Computed values

## Ga1 In1 S3 (No. 161), +1.5% biaxial strain parallel to (0001)
SCAN results
calculated minimum vertical band gap: 0.787 eV
expt.: unstrained Ga1 In1 S3 (P61): band gap 2.73 eV (imaging spectroscopic ellipsometry)

## Ge1 N4 Si2 (No. 11), +0.8% biaxial strain parallel to (001)
mBJ results
calculated minimum vertical band gap: 4.802 eV